First-principles data

According to AM05, ZrCoNiZn (F222) has a calculated VBM–CBM gap of 0.00 eV.
At the DFT (r2SCAN) level, Rh4NiCu5 (P3m1, #156) (+0.5% biaxial strain in the (0001) plane) shows a net magnetization of 0.15 μB/atom.
At the PBE0 level, Tb2O2Te (I4/mmm) shows a maximum local spin moment of 5.891 μ_B.
At the vdW-DF2 level, TiPt7 (P-6m2, #187) (remark: doubtful: it includes the strain energy of another functional's geometry) shows an enthalpy of formation of -0.23 eV atom⁻¹.
At the DFT-PBEsol level, WFe3Ni4 (I4/mmm, #139) shows a net magnetization of 0.88 μB/atom.
In the lab, unstrained VAu4 (I4/m) shows a saturation moment per atom of 0.2 μB (approximate, one of several experimental values). At the DFT-PBEsol level, VAu4 (C2/m) (+1% biaxial strain in the (100) plane) shows a net magnetization of 0.00 μB/atom.
According to DFT (r2SCAN), La2Pd6In (P-3m1) has an enthalpy of formation of -0.79 eV atom⁻¹.
At the DFT (LDA) level, Mg5AgIn (P4/mmm) shows a DOS near EF (about ±0.2 eV) of 0.328 states/eV per atom.
At the DFT (r2SCAN) level, FePdNi (Ama2, #40) shows a net magnetization of 1.35 μB/atom.
At the DFT (r2SCAN) level, MoNi3 (R-3m, #166) shows a DOS near EF (about ±0.2 eV) of 1.258 states/eV per atom, a mean magnitude of the group velocity on the Fermi surface of 3.105 10⁵ m/s, a degree of spin polarisation around EF of -49.88 % and a maximum local spin moment of 0.712 μ_B.
At the DFT-PBEsol level, Cd2AuGaSe4 (I-42m) shows a volume of 26.1 Å3/atom.
According to r2SCAN+D3(BJ), C3Se8 (P-1, #2) (at 1 GPa) has a volume of 22.4 Å3/atom.
At the hybrid DFT (HSE06) level, CuGaSTe (Cc, #9) shows an enthalpy of formation of -0.54 eV atom⁻¹.
At the DFT-PBEsol level, TaV5Nb (P-1, #2) shows a DOS near EF (about ±0.4 eV) of 1.484 states/eV per atom.
When C2HgN2O2 (Cmce) at ambient pressure is measured, the optical gap is 4.4 eV (optical measurement). At the vdW-DF3-opt2 level, C2HgN2O2 (Cmce, #64) (at 1.5 GPa) shows a calculated smallest direct gap of 3.608 eV.
As measured, La2Al2O6 (R-3c) has a formation enthalpy of -3588 kJ/mol, or -3.7185 eV/atom (298 K). At the DFT (r2SCAN) level, cubic lanthanum aluminium oxide (Pm-3m, #221) shows an enthalpy of formation of -3.68 eV atom⁻¹.